Calculated properties

| formula | space group | system | theory | remark | result | expt. |
|---|---|---|---|---|---|---|
| tetragonal HfZrZn | I4mm, No. 107 | (110)-oriented surface, film thickness 9.1 Å | DFT (PBEsol) | - | mean distance to the nearest neighbour 2.806 Å; distance between the film's outermost nuclei 7.011 Å; shortest distance between two atoms 2.761 Å | - |
| monoclinic WMo | C2/m, No. 12 | W-site Mn (next to 4 Mo and 4 W), site fraction 1/12 | SevenNet-l3i5 (machine-learned potential) | - | substitution energy 0.59 eV | - |
| cubic MnPd$_{2}$Li | Fm$\bar{3}$m, No. 225 | (110)-oriented surface, film thickness 6.4 Å | DFT (r2SCAN) | - | net moment 1.16 μB/atom | - |
| rhombohedral ScZnAlO$_{4}$ | R3m, No. 160 | - | DFT (r2SCAN) | doubtful: it includes the strain energy of another functional's geometry | energy of formation -3.01 eV/atom | - |
| orthorhombic TiTa$_{2}$NbC$_{4}$ | Cmmm, No. 65 | C-site Ge (next to 1 Nb, 4 Ta and 1 Ti), 6.25% Ge doping | DFT (LDA) | - | lattice constant a 6.296 Å; lattice constant b 8.845 Å; lattice constant c 3.149 Å; mean distance from the doped site to its 6 nearest neighbours 2.397 Å; change in volume per atom 3.628 % | - |
| monoclinic Ge$_{3}$Si$_{3}$N$_{8}$ | Cc, No. 9 | - | DFT (PBE) | - | computed widest gap near the Fermi level 3.247 eV; computed gap between filled and empty levels 3.247 eV | - |
| CaPbTi2O6 | P4mm | neutral Pb-on-Ti antisite (site 1 of 2), 40-atom cell | hybrid DFT (HSE06) | - | computed widest gap near the Fermi level 3.230 eV; computed gap between filled and empty levels 3.230 eV | - |
| AuCu3-type YSn$_{3}$ | - | (111)-oriented surface, film thickness 10.7 Å | DFT (r2SCAN) | - | surface energy 0.41 J/m2 | - |
| B1 HfN | - | - | SCAN | - | volume 11.4 Å³/atom | volume 11.53 Å³/atom (diffraction) |
| wurtzite ZnO | P63mc | neutral Zn vacancy, 36-atom cell | DFT (PBEsol) | doubtful: the moment doesn't fit the electron count, so bands are partly filled on this k-mesh | net spin moment of the cell 1.496 μB; largest spin moment on one atom 0.172 μB | - |
| Ta2WPtSi4 | Pm | - | AM05 | - | density of states within about 0.4 eV of the Fermi level 0.553 states/eV per atom | - |
| rhombohedral Zn$_{2}$SSe | R3m, No. 160 | (11$\bar{2}$0)-oriented surface, film thickness 7.8 Å | HSE06@PBE | - | computed smallest direct gap 3.275 eV | - |
| tetragonal MgTe | I4/mmm, No. 139 | +1.5% biaxial strain in the (001) plane | hybrid DFT (HSE06) | - | computed widest gap near the Fermi level 0.960 eV; computed gap between filled and empty levels 0.960 eV | unstrained MgTe (phase not stated): band gap 3.5 eV (approximate value) |
| La3Al11 | C2/m | neutral Al vacancy (10-fold site), 28-atom cell | DFT (PBEsol) | - | density of states within about 0.4 eV of the Fermi level 0.368 states/eV per atom | - |
| SbAs$_{3}$N$_{4}$ | - | two-dimensional (2D) nanosheet | SCAN | doubtful | electron affinity 3.09 eV | - |
| Nb | - | (111)-oriented surface, film thickness 6.6 Å | optB88-vdW | - | work function 3.87 eV | work function 3.88 eV (bcc, single crystal, (111) face, thermionic emission) |
| MnFe | P4/mmm | (110) surface, 3.4 Å film | SevenNet-0 (machine-learned potential) | - | surface energy 1.99 J/m2 | - |
| Hf2VCN2 | Imm2 | (010) surface, 6.6 Å film | r2SCAN+rVV10 | - | computed band gap 0.00 eV | - |
| beta-Si$_{3}$N$_{4}$ | - | (0001)-oriented surface, film thickness 7.3 Å | DFT (r2SCAN) | - | ionization energy 6.00 eV | - |
| In2TeSe | R3m | sheet, 1 layer | PBE+D3 | - | cleavage energy 0.29 J/m2 | - |
| HfZr2N3 | I4/mmm | - | WC | - | density of states within about 0.2 eV of the Fermi level 0.314 states/eV per atom | - |
| HfTiS4 | - | neutral Hf-on-Ti antisite in a sheet, 36-atom cell | DFT (PBE) | - | computed widest gap near the Fermi level 0.536 eV; computed gap between filled and empty levels 0.536 eV | - |
| rhombohedral SrCa$_{3}$O$_{4}$ | R$\bar{3}$m, No. 166 | (11$\bar{2}$0)-oriented surface, film thickness 8.6 Å | DFT (PBE) | - | computed smallest direct gap 2.026 eV | - |
| Al2PAs | P3m1 | Sn substituting for Al (next to 3 As and 1 P), 1 in 18 | rSCAN | doubtful: it includes the strain energy of another functional's geometry | substitution energy 2.31 eV | - |
| rhombohedral Mg$_{2}$Zn$_{2}$Sn$_{3}$GeO$_{12}$ | R3, No. 146 | - | DFT (PBEsol) | - | computed band gap 1.88 eV | - |
| ThCr2Si2-type BaRu$_{2}$As$_{2}$ | - | (101)-oriented surface, film thickness 3.9 Å | DFT (PBEsol) | - | surface energy 1.39 J/m2 | - |
| rhombohedral GaAlAsSb | R3m, No. 160 | (11$\bar{2}$0)-oriented surface, film thickness 6.4 Å | DFT (PBE) | - | surface energy 0.53 J/m2 | - |
| cubic KF | Fm$\bar{3}$m, No. 225 | (001)-oriented surface, film thickness 10.8 Å | PBE+D3 | - | electron affinity 0.63 eV | - |
| SrPt2 | Fd-3m | - | AM05 | - | density of states within about 0.4 eV of the Fermi level 0.566 states/eV per atom | - |
| Na3Cl2I | P-3m1 | (11-20) surface, 8.5 Å film | hybrid DFT (HSE06) | - | electron affinity 1.99 eV | - |
| C | - | B substituting for C in a sheet, under +2% of biaxial strain in its plane, 12.5% B | hybrid DFT (HSE06) | doubtful | computed widest gap near the Fermi level 0.669 eV; net spin moment of the cell 0.125 μB; largest spin moment on one atom 0.031 μB | - |
| hexagonal NaSnP | P6$_{3}$mc, No. 186 | neutral missing Na atom, 24-atom supercell, referenced to the pure elements | DFT (r2SCAN) | doubtful | defect formation energy 1.74 eV | - |